In the lab, HfN (Fm-3m) shows a shear modulus of 174 GPa (rock salt), a Young's modulus of 411 GPa (rock salt), a C11 of 679 GPa (295 K, neutron scattering) and a C12 of 119 GPa (rock salt).
Q: What does rev-vdW-DF2 give for B1 HfN?
A: The density of electronic states g(E) within roughly 0.2 eV on either side of the Fermi level is 0.304 states/eV per atom, the Fermi-surface average of v_F is 10.82 10⁵ m/s, the G_VRH is 168.5 GPa, the aggregate Young's modulus Y (VRH) is 420.5 GPa, the second-order elastic constant C11 is 613.9 GPa and the second-order elastic constant C12 is 109.9 GPa.

Q: What does PBEsol give for FeB-type TiSi (Pnma) (-1.2% (100) biaxial strain)?
A: The density of electronic states g(E) within roughly 0.2 eV on either side of the Fermi level is 0.316 states/eV per atom.

Q: What does PBE+D3(BJ) give for TiReS4 (P-6m2)?
A: The density of electronic states g(E) within roughly 0.2 eV on either side of the Fermi level is 0.624 states/eV per atom, the spin polarization near the Fermi level is 36.88 % and the maximum local spin moment is 0.335 μB.

Q: What does PBE give for CuSnAl2S5 (P3m1) (at 8 GPa)?
A: The density of electronic states g(E) within roughly 0.2 eV on either side of the Fermi level is 0.327 states/eV per atom.

Q: What does LDA give for LiAgSn2 (P-3m1)?
A: The density of electronic states g(E) within roughly 0.2 eV on either side of the Fermi level is 0.386 states/eV per atom and the Fermi-surface average of v_F is 9.223 10⁵ m/s.

Q: What does PBE give for Ni3Al4 (C2/m) (uniaxial strain ∥ [001]: +1%, transverse dimensions constant)?
A: The density of electronic states g(E) within roughly 0.2 eV on either side of the Fermi level is 0.505 states/eV per atom, the strain energy E_s is 0.641 meV/atom and the uniaxial stress (tension positive) is 1.584 GPa.

In experiments on Ni2MnGa (Fm-3m), the ordered moment is 3.05 μB (for Mn, 220 K, powder neutron diffraction).
Task: estimate the PBE result for Ni2MnGa (Fm-3m).
Answer: density of electronic states g(E) within roughly 0.2 eV on either side of the Fermi level 0.678 states/eV per atom, Fermi-surface average of v_F 4.240 10⁵ m/s, spin polarization near the Fermi level -32.31 % and maximum local spin moment 3.252 μB

Task: estimate the r2SCAN+D3(BJ) result for ordered Sn0.25Ge0.75 (P3m1) (+1.5% (11-20) biaxial strain).
Answer: density of electronic states g(E) within roughly 0.2 eV on either side of the Fermi level 0.050 states/eV per atom